Calculated properties

InGa2N2As (space group Imm2) was studied in PET-OMat-S (machine-learned potential), where its Debye temperature from elastic constants equals 368.9 K.

Cu4As (110) (space group I4/m, #87) (film thickness 8.2 Å) was studied in HSE06 hybrid DFT, where its calculated electronic band gap equals 0.00 eV.

Within r2SCAN meta-GGA, PrRh2Si2 (space group I4/mmm, #139) is found to have a density of electronic states g(E) within roughly 0.2 eV on either side of the Fermi level of 0.568 states/eV per atom, a DOS spin polarization near EF of 28.21 % and a maximum site-projected spin moment of 2.006 Bohr magnetons. Experimentally, it has an ordered moment of 2.99 μB (polycrystal, for Pr, neutron diffraction).

CdGa4P4Se (space group Cm, #8) was studied in HSE06 hybrid DFT, where its calculated electronic band gap equals 2.14 eV.

Within r2SCAN meta-GGA, a substitutional Al impurity at the Ga site (5-fold site) in Ca2Ir4ZnGa3 (space group P-4m2, #115) (with 6.67% aluminum) is found to have a density of electronic states g(E) within roughly 0.4 eV on either side of the Fermi level of 0.370 states/eV per atom.

Within r2SCAN meta-GGA, a neutral Ti-on-Al antisite (next to 3 Al, 1 Cu and 8 Ti) in Ti5Cu2Al3 (space group P-1, #2) (supercell size: 30 atoms) is found to have an average outward movement of the atoms coordinating the defect site of 0.005 Å and a maximum host-atom displacement of 0.072 Å.

V16AlIn (space group C2/m, #12) was studied in PET-MAD-S 1.6 (machine-learned potential), where its isotropic shear modulus μ (Hill approximation) equals 41.82 GPa, its Young's modulus (Voigt–Reuss–Hill average) equals 114.6 GPa, its maximum phonon frequency at Γ (simulation cell) equals 316.5 cm⁻¹, its ΔH_mix relative to V8Al (I4/mmm) and V8In (I4/mmm) equals 1.361 meV per atom, its νH equals 0.370 and its isotropic aggregate VP equals 5.678 km s⁻¹.

Ca2MnV2O8 (space group C2/m, #12) was studied in PET-OMat-S (machine-learned potential), where its volume per atom equals 12.3 Å³/atom.

Within r2SCAN meta-GGA, a substitutional As impurity at the Se site in Cs2CaSe2 (space group C2/c, #15) (1 out of 12) is found to have a total spin moment per cell of 1 Bohr magnetons.

Within r2SCAN meta-GGA, Ti3Sn (space group Pm-3m) is found to have a density of electronic states g(E) within roughly 0.4 eV on either side of the Fermi level of 1.345 states/eV per atom.

SrYAgSSe2 (space group Cmcm) was studied in PET-OMat-S+D3(BJ) (machine-learned potential) (remark: without LO-TO splitting), where its highest-frequency Γ mode without LO–TO splitting equals 260 cm⁻¹.

Within HSE06 hybrid DFT, a neutral Mo vacancy defect in Mo3N2 (space group C2/c, #15) (Mo-rich limit, 30-atom supercell) (remark: doubtful: it includes the strain energy of another functional's geometry) is found to have a formation energy of 0.45 eV.

CaO2 (001) (space group Immm, #71) (film thickness 6.8 Å) was studied in HSEsol, where its ionization potential equals 4.66 eV.

A neutral Mg vacancy (8-fold site) in Mg6IrBi2 (space group P31m) (27-atom cell, from the pure elements) was studied in HSE06 hybrid DFT (remark: doubtful: it includes the strain energy of another functional's geometry), where its formation energy equals 1.44 eV.

Within DD-r2SCANH, neutral interstitial Mg in MgCd4HgTe6 (space group Cm, #8) (supercell size: 36 atoms) is found to have a calculated largest energy gap near the Fermi level of 1.212 eV and a calculated energy gap between occupied and unoccupied states of 1.212 eV.

Within LAK, a neutral Al-on-Y antisite in YPd2Al (space group P63/mmc) (32-atom cell) is found to have a density of electronic states g(E) within roughly 0.4 eV on either side of the Fermi level of 0.492 states/eV per atom.

In7As5Sb2 (space group Immm) was studied in HSE06 hybrid DFT, where its density of electronic states g(E) within roughly 0.4 eV on either side of the Fermi level equals 0.456 states/eV per atom.

Within DFT-LDA, YSc2 (space group P-3m1, #164) is found to have a density of electronic states g(E) within roughly 0.4 eV on either side of the Fermi level of 1.793 states/eV per atom.

Al2Si2S3O3 (space group P1, #1) was studied in DFT (PBEsol), where its static relative permittivity equals 10.8.

Within DFT-LDA, a substitutional As impurity at the Al site (site 2 of 2) in Al4Zr2C5 (space group R-3m, #166) (1 out of 12) (remark: doubtful: it includes the strain energy of another functional's geometry) is found to have a substitution energy E_sub of 2.04 eV.

PtCo4Ni3 (space group Pmm2, #25) was studied in DFT (PBEsol), where its calculated electronic band gap equals 0.00 eV.

FeMn2S4 (space group Cm, #8) was studied in HSE06 hybrid DFT (remark: doubtful: the average over energy may be far from the value at the Fermi level itself, and can even change the other way), where its density of electronic states g(E) within roughly 0.4 eV on either side of the Fermi level equals 0.177 states/eV per atom.

A neutral Ta-on-Fe antisite (site 3 of 3) in HfTaFe4 (space group P-3m1) (36-atom cell) was studied in r2SCAN meta-GGA, where its average outward movement of the atoms coordinating the defect site equals 0.055 Å and its maximum host-atom displacement equals 0.089 Å.

Within DFT (PBEsol), Mg2Ni3As (10-10) (space group P63/mmc, #194) (film thickness 12.9 Å) is found to have a calculated electronic band gap of 0.00 eV.

Within DFT (PBEsol), a neutral B-on-Pt antisite (12-fold site) in CaPt3B (space group Pm, #6) (supercell size: 30 atoms) is found to have a density of electronic states g(E) within roughly 0.4 eV on either side of the Fermi level of 0.316 states/eV per atom.

Within r2SCAN meta-GGA, a substitutional Cu impurity at the Au site (8-fold site) in Ba3Au8Sn3 (space group C2/m, #12) (with 12.5% copper) is found to have a density of electronic states g(E) within roughly 0.4 eV on either side of the Fermi level of 0.402 states/eV per atom.

Within HSE06 hybrid DFT, Sc3P2 (space group Pnma, #62) is found to have a density of electronic states g(E) within roughly 0.4 eV on either side of the Fermi level of 0.469 states/eV per atom.

Within PET-OMat-S (machine-learned potential), a substitutional Sc impurity at the Ti site in L12 TiPd3 (1 out of 8) is found to have a substitution energy E_sub of -1.03 eV.

Within DFT (PBEsol), MgGeO3 (space group Cm) is found to have an electron band mass of 0.23 m_0.

Within r2SCAN+rVV10, LiRaFeF6 (11-20) (space group P312, #149) (film thickness 5.3 Å) is found to have an ionization potential of 7.11 eV.

Within EV93, In2Al3P3As2 (100) (space group Imm2, #44) (film thickness 8.1 Å) is found to have an electron affinity χ of 3.63 eV.

A substitutional P impurity at the Be site in B3 BeSe (1 out of 27) was studied in DFT (PBEsol) (remark: doubtful: the moment doesn't fit the electron count, so bands are partly filled on this k-mesh), where its total spin moment per cell equals 0.517 Bohr magnetons and its maximum site-projected spin moment equals 0.168 Bohr magnetons.